r²SCAN run on NdRu2CP [Cmcm] finished: calculated Eg = 0.00 eV
vdW-DF2 run on AuAlSe2 [R-3m] finished: calculated Eg = 0.44 eV
HSE06 run on ordered Mg0.5Hg0.5Se [Cm, monoclinic] finished: calculated Eg = 1.12 eV
optB86b-vdW+U run on Mg2MnTeO6 [P1], spins 120° spiral finished: calculated Eg = 1.62 eV
r²SCAN run on ordered Ru3Al2.5Ga1.5 [Pm, monoclinic] finished: calculated Eg = 0.00 eV
HSE06+D3 run on CH4N2Se [P21212], at 2 GPa finished: calculated Eg = 3.37 eV
HSE06 run on Rh [Fm-3m, cubic], under biaxial strain of +2% in the (110) plane, other dimensions fixed finished: calculated Eg = 0.00 eV; vs observed: unstrained Rh (Fm-3m): band gap 0 eV (a metal, no gap)
PBEsol run on silver indium fluoride Ag2InF5 [Cmcm, orthorhombic] finished: calculated Eg = 0.83 eV